DFT results

With r²SCAN+SOC, we obtain for LaPd2Sb2Zr (space group No. 164) an E_form of -1.02 eV atom⁻¹.

Calculations on Ru2Cu3 (space group I4/mmm) with r²SCAN yield an E_form of 0.29 eV atom⁻¹.

With PBEsol, we obtain for As2BIn4PSb2 (space group No. 8) ((001) biaxial strain, ε = -0.8%) a mean atomic volume of 26.1 Å^3/atom.

With PET-OMAD-S (machine-learned potential), we obtain for antifluorite potassium sulfide (uniaxial strain ∥ [111]: +3%, transverse dimensions constant) an elastic strain energy of 2.825 meV/atom and a σ (uniaxial, tension positive) of 0.890 GPa.

Calculations on MgRu4Zr (space group No. 216) with PBEsol yield a N(E) within ~0.2 eV of EF of 1.147 states/eV per atom.

Calculations on Cu2HgSSe2SiTe (space group No. 8) with PET-OMat-S (machine-learned potential) yield a K0 of 57 GPa.

With HSE06, we obtain for In2Nb5Ta (space group No. 139) a K0 of 155 GPa.

Calculations on PdSnZr (space group No. 216) ((111) biaxial strain, ε = -1%) with LDA yield a theoretical lowest direct bandgap of 0.957 eV.

Calculations on Ag2CdGeS3Se (space group No. 8) with HSE06 yield a theoretical band gap of 1.42 eV.

With mBEEF, we obtain for Li2Na2O4Pt (space group No. 12) (remark: doubtful: the cell isn't fully relaxed) a hole eff. mass (directional harmonic avg.) of 2.456 m0.

With PBEsol+D3(BJ), we obtain for AuCsO2 (space group No. 12) (remark: doubtful: it relaxed to a cell whose proportions differ from the given one's by over 8%) a theoretical lowest direct bandgap of 0.996 eV.

With v2-sregTM, we obtain for Ta2CrFe (space group Fm-3m) a N(E) within ~0.2 eV of EF of 0.350 states/eV per atom and an avg. Fermi velocity vF of 3.848 10⁵ m/s.

With PBEsol, we obtain for AsPd5Tl (space group No. 123) a mean atomic volume of 16.1 Å^3/atom.

With CAM-B3LYP, we obtain for α-lead(II) oxide (space group No. 129) (uniaxial strain ∥ [100]: +1.6%, transverse dimensions constant) a theoretical band gap of 4.64 eV. Experiment gives unstrained PbO (tetragonal alpha-PbO, P4/nmm) a band gap of 1.9 eV (optical measurement).

With r²SCAN, we obtain for AsIn2P (space group No. 166) a CBM effective mass of 0.06 m0.

Calculations on tungsten monosulfide (space group No. 109) with WC yield a N(E) within ~0.2 eV of EF of 0.686 states/eV per atom and an avg. Fermi velocity vF of 4.334 10⁵ m/s.

With AM05, we obtain for Sc2InAl3N6 (space group P-3m1) (+0.8% biaxial strain in the (0001) plane) a theoretical band gap of 1.08 eV.

With TM, we obtain for LaAuSi (space group P63/mmc) a N(E) within ~0.2 eV of EF of 0.565 states/eV per atom.

With LDA, we obtain for Y3Sc2InN6 (space group C2/m) a theoretical lowest direct bandgap of 0.598 eV.

Calculations on Ga3Hf2Zr (space group No. 65) ((001) biaxial strain, ε = +2.25%) with HISS yield a N(E) within ~0.2 eV of EF of 0.531 states/eV per atom, an elastic strain energy of 12.02 meV/atom and a mean in-plane stress (negative in compression) of 4.453 GPa.

Calculations on CaH2S2 (space group P-3m1) with r²SCAN+D3(BJ) yield a theoretical band gap of 3.78 eV.

Calculations on BaNi3 (space group R-3m) (-1% uniaxial strain along [0001]) with PET-OMat-S (machine-learned potential) yield a lowest optical-branch frequency at the BZ center (negative for an imaginary mode) of 50.50 cm⁻¹.

With HSE06, we obtain for AsSbSc2Se6 (space group No. 6) (remark: doubtful: it includes the strain energy of another functional's geometry) an E_form of -1.02 eV atom⁻¹.

Calculations on HgPb2S5Sn2 (space group No. 166) with HSE06 yield a theoretical lowest direct bandgap of 0.635 eV and a hole eff. mass (directional harmonic avg.) of 0.319 m0.

With r²SCAN, we obtain for KS2Sb (space group No. 15) a lowest optical-branch frequency at the BZ center (negative for an imaginary mode) of 50.44 cm⁻¹, a mean phonon thermal conductivity κph at a temperature of 300 K of 1.396 W/mK and a mean phonon thermal conductivity κph at 300 K, excluding phonon-isotope scattering of 1.400 W/mK. Experimentally, it has a thermal conductivity of 1.58 W/(m K) (300 K).

Calculations on Ba4CaO5 (space group I4/m) with PBEsol yield an average high-frequency dielectric constant of 4.280, a long-wavelength index of refraction (isotropic average) of 2.069 and a ne − no of 0.004.

Calculations on Cr3MoNb2 (space group No. 166) ((0001) biaxial strain, ε∥ = +1%, ε⊥ = 0) with AM05 yield a N(E) within ~0.2 eV of EF of 1.237 states/eV per atom.

With revTPSS, we obtain for CdMg2O4Zn (space group No. 166) (remark: doubtful: it includes the strain energy of another functional's geometry) an E_form of -1.96 eV atom⁻¹.

Calculations on ScVO4 (space group Cmcm) with PBEsol yield a mean atomic volume of 13.0 Å^3/atom. In the lab, ScVO4 (I41/amd) shows a volume of 11.79 Å³/atom (296 K, diffraction).

With PBEsol, we obtain for Al2GaInP4 (space group No. 38) a mean atomic volume of 21.5 Å^3/atom.

With Stillinger-Weber (force field), we obtain for Hg3Se4Te2Zn3 (space group No. 8) (pressurized to 2 GPa) a lowest optical-branch frequency at the BZ center (negative for an imaginary mode) of 49.09 cm⁻¹.

Calculations on CN3NbZr3 (space group No. 38) with LDA yield a mean atomic volume of 11.5 Å^3/atom.